PBEsol predicts that cubic dicalcium stannide (Fm-3m, No. 225) has a volume of 34.7 Å^3/atom.
r²SCAN-L predicts that a neutral P vacancy in hexagonal Zr4GaPN2 (P-6m2, No. 187) (32-atom host supercell) has a density of states within about 0.4 eV of the Fermi energy of 0.367 states/eV per atom.
PBEsol+D4+SOC predicts that tetragonal Ca2AsH (P4/nmm, No. 129) has a volume of 19.0 Å^3/atom.
OFR2 gives Se at the As position (site 2 of 4) in monoclinic BaIn2As2 (P2/m, No. 10) (doped with 12.5% selenium) a calculated gap between the highest occupied and lowest unoccupied levels of 0.000 eV.
HISS gives a (11-20) slab of β-HCoO2 (11.4 Å slab) a magnetization M of 0.25 μB per atom.
r2SCAN predicts that W at the Ti position (site 1 of 2) in rhombohedral Ti4TaNb3Ru8 (R-3m, No. 166) (doped with 8.33% tungsten) has a density of states within about 0.4 eV of the Fermi energy of 0.661 states/eV per atom.
PBEsol predicts that Sr at the Ba position (site 2 of 3) in tetragonal Ba3LaTi4O12 (P4/mmm, No. 123) (1 out of 6) has a substitutional energy of -0.24 eV.
PBEsol predicts that a neutral Ni vacancy (site 2 of 2) in MgNi4O8 (R-3m) (26-atom cell) (remark: doubtful: the moment doesn't fit the electron count, so bands are partly filled on this k-mesh) has a net spin magnetic moment per cell of 3.274 μ_B and a maximum atom-resolved spin moment of 1.253 μ_B.
HISS gives a (100) slab of tetragonal Ag2InBS4 (I-4, No. 82) (8.3 Å slab) a calculated bandgap energy of 2.61 eV.
HSE06 gives Ru at the Rh position in cubic TaMn4Rh (F-43m, No. 216) (1 out of 4) (remark: doubtful: the average over energy may be far from the value at the Fermi level itself, and can even change the other way) a density of states within about 0.4 eV of the Fermi energy of 0.610 states/eV per atom.
LDA predicts that monoclinic Cd5HgSe5Te (Cm, No. 8) has a calculated gap between the highest occupied and lowest unoccupied levels of 0.071 eV.
HSE06 gives cubic Rb2NaVF6 (Fm-3m, No. 225) a maximum atom-resolved spin moment of 1.654 μ_B.
HSE06 predicts that monoclinic VSn2PtS7Te (Cm, No. 8) has a maximum atom-resolved spin moment of 1.836 μ_B.
PBEsol gives a (010) slab of monoclinic In2Ga2As3Sb (Cm, No. 8) (10.6 Å slab) a surface energy σ of 0.46 J/m^2.
Experimentally, LiAg3Ru2O6 (C2/m) has a volume of 12.36 Å³/atom (298 K, diffraction). PBEsol gives monoclinic LiAg3Ru2O6 (C2/m, No. 12) a volume of 12.0 Å^3/atom.
PBEsol predicts that Mn substituting for Ni in Hf4NiSi (I422) (1 in 4) has a substitutional energy of 0.71 eV.
r2SCAN gives Se substituting for Cl in Sr2HFCl2 (P-4m2) (1 in 16) a net spin magnetic moment per cell of 1 μ_B.
In the lab, PbSiO3 (P2/c) shows a volume of 14.93 Å³/atom (diffraction). r2SCAN predicts that cubic lead(II) metasilicate (PbSiO3) (Pm-3m, No. 221) has a volume of 10.2 Å^3/atom.
r2SCAN predicts that monoclinic ordered Sn0.3125Ge0.3125Si0.375 (Cm, No. 8) has a formation enthalpy of 0.14 eV/atom.
r2SCAN gives S at the O position (next to 1 Ga and 1 Ta) in orthorhombic Ba4GaTaO8 (Cmmm, No. 65) (1 out of 24) a unit-cell parameter a of 5.891 Å, a b of 13.19 Å, a unit cell dimension c of 5.873 Å, an average distance from the impurity site to the 2 nearest atoms of 2.387 Å and an atomic volume change ΔΩ/Ω0 of 3.904 %.
Experiment gives Sc2Te3 (Fddd) a volume of 29.41 Å³/atom (298 K, diffraction). PET-OMAD-S+D3(BJ) (machine-learned potential) predicts that orthorhombic scandium sesquitelluride (Sc2Te3) (Immm, No. 71) has a volume of 26.7 Å^3/atom.
HISS gives a (110) slab of cubic KVCl6 (F-43m, No. 216) (6.8 Å slab) a calculated lowest direct band-gap energy E_dir of 2.570 eV.
r²SCAN+SOC gives a (10-10) slab of hexagonal Zr6CuAs2 (P-62m, No. 189) (6.4 Å slab) a density of states within about 0.2 eV of the Fermi energy of 1.385 states/eV per atom.
HSE06 gives a (10-10) slab of rhombohedral CoPtF6 (R-3, No. 148) (4.3 Å slab) a magnetization M of 0.54 μB per atom.